Calculated properties

CSi2 in I41/amd was studied in HSE06 hybrid DFT, where its computed energy band gap equals 0.0 eV.

BaHfP₂O₈ in P3̄m1 was studied in AM05, where its computed energy band gap equals 4.5 eV.

Within HSE06 hybrid DFT, Ca₂Cl₃F in Pmn2₁ is found to have a computed energy band gap of 6.3 eV.

ordered Si₀.₅Ge₀.₃₇₅Sn₀.₁₂₅ in Cm (biaxially strained by -3% in the (001) plane, cell otherwise fixed) was studied in HSE06 hybrid DFT (remark: doubtful), where its computed energy band gap equals 0.3 eV.

Within r²SCAN+D3(BJ), In₄N₃As in P3m1 is found to have a computed energy band gap of 0.0 eV.

Hf3Sb in Pm-3m was studied in BEEF-vdW, where its computed energy band gap equals 0.0 eV.

Within DFT-LDA, TiTaMo2 in Fm-3m is found to have a computed energy band gap of 0.0 eV.

N (nitrogen) in C2/c was studied in HSE06+D3(BJ) (remark: doubtful: it relaxed to a cell whose proportions differ from the given one's by over 8%), where its computed energy band gap equals 9.5 eV. When N2 (Pa-3) is measured, the optical gap is 8.5 eV (film, 6 K, VUV absorption).

ordered Mg₀.₅Zn₀.₅SiAs₂ in Pc was studied in HSE06 hybrid DFT, where its computed energy band gap equals 1.8 eV.

tin titanium oxide (SnTiO₃) in P2₁/m (constrained to the PbTiO₃ lattice) was studied in DFT-LDA, where its computed energy band gap equals 2.1 eV. In the lab, unstrained SnTiO3 (R-3) shows a band gap of 1.82 eV (powder, diffuse reflectance).

Ca₂CdPd₂ intermetallic in C2/m was studied in r²SCAN+D3(BJ), where its computed energy band gap equals 0.0 eV.

Within PBEsol+DMFT, CrCoPd2 in P4/mmm is found to have a computed energy band gap of 0.0 eV.

MoSe₃ (molybdenum triselenide) in P6₃22 was studied in HSE06 hybrid DFT (remark: doubtful: the cell's symmetry or starting geometry may have kept it from a lower structure), where its computed energy band gap equals 0.0 eV.

Within DFT-LDA, chromium germanide (CrGe₄) in Im3̄m is found to have a computed energy band gap of 0.0 eV.

TiZrCrRu intermetallic in P4mm was studied in r2SCAN meta-GGA, where its computed energy band gap equals 0.0 eV.

rhombohedral LAO (biaxially strained by +2.4% in the (101̄0) plane, cell otherwise fixed) was studied in r²SCAN+D4, where its computed energy band gap equals 4.3 eV. When unstrained LaAlO3 (perovskite, R-3c) is measured, the band gap is 5.6 eV.